MGGAC run on HfSn3S3Se5 (P3m1) finished: mean electron effective mass = 0.54 electron masses
PET-OMat-S (machine-learned potential) run on AgTaWMo (Pm) finished: formation energy = 0.31 eV per atom
r2SCAN run on rhombohedral nickel subsulfide finished: resistivity at 300 K = 18.3 μΩ cm
HSE06+D3(BJ) run on Y₂In₂Se₅S (Cm) finished: highest zone-centre vibration of the computed cell = 301.8 cm⁻¹, energy of mixing from YInSe3 and YInS3 in the P3m1 structure = 23.91 meV/atom
optPBE-vdW run on intermetallic CaZn₂GaAl (F222) finished: density of states within about 0.4 eV of the Fermi level = 0.355 states/eV per atom
LDA run on cesium vanadium telluride (CsVTe₂) (C2/c) finished: net magnetic moment = 0.37 μB per atom
PBEsol+DMFT run on lanthanum manganese oxide (La₂MnO₄) (I4/mmm) (remark: not the ground state) finished: largest lasting moment of a d shell in the paramagnet = 4.746 μB, largest instantaneous moment of a d shell = 4.773 μB
PBEsol run on CsMgP (P4/nmm) finished: formation energy = -0.66 eV per atom
PBEsol run on ordered GaP₀.₈Sb₀.₂ (I4̄) (remark: doubtful) finished: mean electron effective mass = 0.29 electron masses
HSE06 run on Cd₄SSeTe₂ (R3m), under biaxial strain of -0.5% in the (0001) plane finished: volume = 30.9 Å³ per atom
r2SCAN run on nickel zinc silicide (NiZnSi) (Imma) finished: density of states within about 0.2 eV of the Fermi level = 0.456 states/eV per atom
r2SCAN run on MgZnS2 (P3m1), +3% uniaxial strain along [1-100], other dimensions held finished: energy relative to the unstrained cell = 6.035 meV/atom, uniaxial stress, positive in tension = 3.001 GPa
r2SCAN run on silver(II) sulfate (P1̄), under biaxial strain of -3% in the (010) plane (remark: without LO-TO splitting) finished: highest zone-center phonon frequency = 1093 cm⁻¹ [measured: unstrained AgSO4 (beta, monoclinic CuSO4-related, P21/c): highest zone-centre phonon 1184 cm⁻¹ (powder, Raman spectroscopy)]
r2SCAN+SOC run on ordered Sn₀.₅Ge₀.₅P (I4̄2d) finished: density of states within about 0.2 eV of the Fermi level = 0.228 states/eV per atom
r2SCAN+rVV10 run on MgMn4Sn (F-43m) (remark: doubtful: a missing or small moment may come from starting with too little spin, or none) finished: formation energy = 0.47 eV per atom
PBEsol run on lanthanum gadolinium aluminum telluride (La₂GdAl₃Te₆) (P1) finished: mean distance from Gd to its 9 nearest neighbours = 3.190 Å
HSE06 run on intermetallic CaYSn₂ (P4/mmm) finished: lowest optical phonon at the zone centre (negative if imaginary) = 85.31 cm⁻¹
optB88-vdW run on intermetallic NbAl (P6₃/mmc) finished: volume = 17.5 Å³ per atom
PET-OMat-S (machine-learned potential) run on intermetallic MnCu₄In (F4̄3m), uniaxial strain ε = +2% along [110] finished: energy relative to the unstrained cell = 1.782 meV/atom, uniaxial stress, positive in tension = 1.980 GPa
PBEsol run on ordered Sc₂In₀.₅Al₀.₅ (P6̄m2) finished: formation energy = -0.39 eV per atom
HSE06 run on 2H-silver, under biaxial strain of +1% in the (112̄0) plane finished: volume = 18.0 Å³ per atom [measured: unstrained Ag (P63/mmc): volume 17.81 Å³/atom (diffraction)]
PBEsol run on cesium rubidium calcium hydride (CsRbCaH₄) (I4mm) finished: mean electron effective mass = 0.72 electron masses
PET-MAD-S 1.6+D3(BJ) (machine-learned potential) run on HfTiSi₂O₈ (C222) finished: volume = 10.6 Å³ per atom
HSE06 run on sodium silver aluminum sulfide (NaAgAl₂S₄) (I4̄), under biaxial strain of +2% in the (001) plane, other dimensions fixed finished: lowest optical phonon at the zone centre (negative if imaginary) = 57.71 cm⁻¹